First-principles data

When trigonal AlIn$_2$N$_3$ (space group No. 156) (at 15 gigapascals) is calculated with PBEsol+D3(BJ), the calculated VBM–CBM gap is 0.50 eV.
When rock-salt InN (space group Fm-3m) (-1.5% uniaxial strain along [110]) is calculated with HSE06, the calculated VBM–CBM gap is 1.04 eV. Experimentally, unstrained InN (wurtzite, P63mc) has a band gap of 0.7 eV (298 K, approximate).
When tetragonal HfYSb (space group No. 139) is calculated with r2SCAN+rVV10, the calculated VBM–CBM gap is 0.00 eV.
When moncheite (PtTe$_2$) (+1% axial strain in the [11$\bar{2}$0] direction) is calculated with r2SCAN+SOC, the calculated VBM–CBM gap is 0.00 eV. In experiments on PtTe2 (1T monolayer, P-3m1), the band gap is 0.51 eV (monolayer, film, scanning tunneling spectroscopy).
We ran LDA on cubic Al$_3$GaN$_4$ (space group No. 215) (ε$_{biax}$ = +1.5% in the (111) plane, all other strains zero) and found that its calculated VBM–CBM gap is 3.26 eV. In the lab, Al0.75Ga0.25N (alloy, wurtzite, P63mc) shows a band gap of 5.25 eV (film, 300 K, deep-UV photoluminescence).
When tetragonal InRuSc$_2$ (space group No. 123) is calculated with HSE06, the calculated VBM–CBM gap is 0.00 eV.
When tetragonal Ni$_2$RuIrSi$_2$ (space group No. 99) is calculated with PBEsol+SOC, the calculated VBM–CBM gap is 0.00 eV.
We ran r2SCAN+rVV10 on MgHgSe2 (space group Cm) and found that its calculated VBM–CBM gap is 0.98 eV.
We ran HSE06 on tetragonal ScBaLiP$_2$ (space group No. 119) and found that its calculated VBM–CBM gap is 1.39 eV.
We ran M11 on tetragonal HgK$_2$SiSe$_4$ (space group No. 121) and found that its calculated VBM–CBM gap is 7.06 eV.
When trigonal YCdCsF$_6$ (space group No. 149) (in the RbCdYF$_6$ lattice) is calculated with HSE06, the calculated VBM–CBM gap is 7.25 eV.
When orthorhombic AlBa$_2$Si$_3$ (space group No. 44) (in the Ca$_2$AlSi$_3$ lattice) is calculated with PBEsol, the calculated VBM–CBM gap is 0.00 eV.